Computed values

[MACE-MPA-0 (machine-learned potential)] intermetallic MnNi3Al2Zn2 (#99), periodic 2/2 multilayer: bulk modulus = 136 GPa
[PBE+D4] Bi2Se3 (bismuth selenide), two-dimensional (2D) nanosheet, bilayer, 0° twist, Se over deeper-lying Se: ionization energy = 5.62 eV
[MS2] C, two-dimensional (2D) nanosheet, 2L, θ = 0°, C-over-hollow registry (remark: doubtful): work function = 4.07 eV
[PBEsol] MoTe2 (molybdenum telluride), two-dimensional (2D) nanosheet: calculated smallest direct gap = 1.135 eV
[PBE] α-ThSi2-type LaSi2 (I41/amd): calculated band gap = 0.00 eV; vs measured: band gap = 0 eV (a metal, no gap)
[revPBE] WO3 (Pm-3m) (remark: doubtful): mean electron effective mass = 0.23 m_e; vs measured: WO3 (P21/c): electron mass = 0.9 m_e (298 K, approximate value)
[LDA] intermetallic CsKNa2Au4 (#47), periodic 1/1 multilayer: density of states within about 0.4 eV of the Fermi level = 0.169 states/eV per atom
[PBEsol] intermetallic Cu3Ga (#194): density of states within about 0.4 eV of the Fermi level = 0.315 states/eV per atom
[TPSS] NbMoS4 (P-6m2) (remark: doubtful): density of states within about 0.4 eV of the Fermi level = 0.355 states/eV per atom
[PET-MAD-S 1.6 (machine-learned potential)] PtPdSe4 (platinum palladium selenide) (#10) (remark: doubtful: it relaxed to a cell whose proportions differ from the given one's by over 8%): shear modulus (Hill average) = 19.55 GPa, Young's modulus (Hill average) = 48.03 GPa
[MACE-MPA-0+D3(BJ) (machine-learned potential)] cubic HfO2: volume = 10.7 Å³/atom; vs measured: volume = 11.15 Å³/atom (diffraction)
[PBE+D3(BJ)] PtSSe, sheet (remark: doubtful): electron affinity = 4.82 eV
[PBE+D3(BJ)] InSbSe2Te, two-dimensional (2D) nanosheet: calculated smallest direct gap = 1.133 eV
[r2SCAN] AsSbSe2Te, two-dimensional (2D) nanosheet, bilayer, one layer rotated by 180°, Se directly above Te (remark: doubtful): ionization energy = 5.35 eV
[LDA] Zn2SeS (#156), periodic 2/2 multilayer: hole mass (harmonic mean over directions) = 0.309 m_e
[LDA] BP, sheet, two layers, parallel, B over B: binding energy of the two layers = 0.115 J/m²
[LDA] NbS2 (niobium sulfide), two-dimensional (2D) nanosheet, bilayer, parallel stacking, S over S: work function = 6.34 eV
[PBE] Li3PSe2S2 (#111), periodic 2/2 multilayer: mean electron effective mass = 1.28 m_e
[PBEsol] Rb2Li2SeS (#99), periodic 1/1 multilayer: mean electron effective mass = 0.28 m_e
[PBE] Ag (#12): mean distance from Ag to its 12 nearest neighbours = 2.932 Å
[PBE] CoNiSSe (P3m1), 1 + 1 superlattice: volume = 14.0 Å³/atom
[PET-OMat-S (machine-learned potential)] HfTiV2C2N2 (#123), periodic 1/1 multilayer: formation energy = -0.97 eV/atom
[PBE+D3(BJ)] W2SSe3 (#156): lattice constant a = 3.245 Å, lattice constant c = 12.61 Å, density = 9.196 g/cm³, mean distance to the nearest neighbour = 2.493 Å, mean distance from W to its 6 nearest neighbours = 2.503 Å
[PBE] ZrSnS4 (Cmmm): density of states within about 0.4 eV of the Fermi level = 0.110 states/eV per atom
[LDA] Li2ClBr (Pmc21): formation energy = -1.96 eV/atom
[LDA] FeBr2 (iron bromide), two-dimensional (2D) nanosheet, bilayer, parallel stacking, Br over Br: density of states within about 0.2 eV of the Fermi level = 1.240 states/eV per atom, spin polarisation near the Fermi level = -100 %, largest spin moment on one atom = 3.330 μB
[PBE] Zr2MoWN4 (P-6m2), 2 + 2 superlattice: volume = 12.9 Å³/atom
[HSE06@PBE] GaS (gallium sulfide), two-dimensional (2D) nanosheet, 180°-twisted bilayer, S-on-S stacking: ionization energy = 6.57 eV
[HSEsol] InGaTe2 (indium gallium telluride), two-dimensional (2D) nanosheet, 2L, θ = 0°, Te-over-hollow registry (remark: doubtful): electron affinity = 4.03 eV
[PET-MAD-S 1.6 (machine-learned potential)] Y3SiGeF (#115), periodic 2/2 multilayer: formation energy = -1.32 eV/atom
[WC] intermetallic FePdPt2 (#123): net magnetic moment = 1.10 μB/atom
[LDA] Hf3CN (#155): density of states within about 0.4 eV of the Fermi level = 0.557 states/eV per atom